DFT results

[r2SCAN meta-GGA] WPd4 in I4/m: volume = 14.9 Å³/atom
[DFT-LDA] LaZn2GaGe in Imm2, (010) surface, 8.6 Å film (remark: doubtful: it includes the strain energy of another functional's geometry): surface energy = 1.11 J/m2
[HSE06 hybrid DFT] InGa5Al2N8 in P-4m2, Si substituting for N (next to 1 Al and 3 Ga), 1 in 16: calculated widest gap near the Fermi level = 0.928 eV, calculated gap between filled and empty levels = 0.928 eV, net spin moment of the cell = 1 μB, largest spin moment on one atom = 0.229 μB
[r2SCAN meta-GGA] WFe3Si2 in #123: calculated band gap = 0.00 eV
[PBEsol+U] Cr2O3 in #71, (0 1 0) facet, 3.9 Å slab (remark: not the ground state): ionization potential = 5.05 eV
[PBEsol+DMFT] Co4PtNiAl2 in C2/m, neutral Co vacancy (next to 4 Al, 4 Co, 3 Ni and 1 Pt), 32-atom cell: largest lasting moment of a d shell in the paramagnet = 0.809 μB, largest instantaneous moment of a d shell = 1.558 μB
[MVS] Ga6N5As in #8, neutral Ga vacancy defect (VGa) (site 2 of 6), calculated in a cell of 24 atoms (remark: doubtful: a label or description may not fit the structure that was computed): density of states within about 0.4 eV of the Fermi level = 0.192 states/eV per atom
[HISS] Sr2PdAg in #123, (1 1 0) facet, 7.9 Å slab: calculated band gap = 0.00 eV
[rVV10] Sc2Ge3S3Te3 in R3m: lattice constant a = 3.952 Å, lattice constant c = 63.36 Å
[r²SCAN+SOC] Ti4W in #11, (0 1 0) facet, 4.6 Å slab: density of states within about 0.2 eV of the Fermi level = 1.694 states/eV per atom
[revTPSS] CuPdAu7 in #149 (remark: doubtful: it includes the strain energy of another functional's geometry): energy of mixing from Pd2Au7 and Cu2Au7 in the P-31m structure = -5.962 meV/atom
[DFT (PBEsol)] Fe2Pt2Ni5 in #12: magnetic moment = 1.05 μB/atom
[DFT (PBEsol)] VHfTaC3 in #107, (1 1 0) facet, 4.4 Å slab: density of states within about 0.2 eV of the Fermi level = 0.462 states/eV per atom
[DFT (PBEsol)] Ag2Te3 in #71, (0 1 0) facet, 8.7 Å slab: surface energy = 0.48 J/m2
[r2SCAN meta-GGA] VW4Si10 in #69, neutral Si vacancy defect (Va_Si) (next to 5 Si, 1 V and 4 W), calculated in a cell of 45 atoms: mean outward shift of the defect site's first shell of neighbours = -0.013 Å, largest shift of a host atom = 0.146 Å
[r2SCAN meta-GGA] Pd2GeO6, substitutional N impurity at the O site (NO) (next to 2 Ge and 1 Pd) in a sheet, site fraction 1/30 (remark: doubtful): electron affinity = 6.48 eV
[r2SCAN meta-GGA] CdH2F4 in Fddd: formation energy = -2.03 eV/atom
[DFT-LDA] ordered Ge0.25Si0.75 in #59, (0 0 1) facet, 10.9-Å-thick slab passivated with hydrogen: electron affinity = 3.77 eV
[SCAN+rVV10] ordered In0.2Al0.8P0.4As0.6 in #119, neutral Al-on-As antisite defect (AlAs) (next to 2 Al and 2 In), 30-atom cell, chemical potentials of the pure elements (remark: doubtful: it includes the strain energy of another functional's geometry): formation energy = 3.17 eV
[HSE06 hybrid DFT] SnTe2 in P-3m1, (10-11) surface, 9.3 Å film (remark: doubtful: it includes the strain energy of another functional's geometry): surface energy = 0.40 J/m2
[HISS] ZrPdIn2 in #123, (1 1 0) facet, 4.5 Å slab (remark: doubtful: it includes the strain energy of another functional's geometry): surface energy = 1.29 J/m2
[HSE06 hybrid DFT] YCr6Ge6 in #191, (10-11) facet, 11.6 Å slab: calculated band gap = 0.00 eV [lab value: bulk YCr6Ge6 (P6/mmm): band gap 0 eV (a metal, no gap)]
[DFT (PBEsol)] Ti2CrMnO8 in #8: bulk modulus = 193 GPa
[DFT-LDA] CdSnSe2 in #2, neutral Sn vacancy defect (VSn) (site 1 of 2), 24-atom cell, chemical potentials of the pure elements (remark: doubtful: it includes the strain energy of another functional's geometry): formation energy = 1.62 eV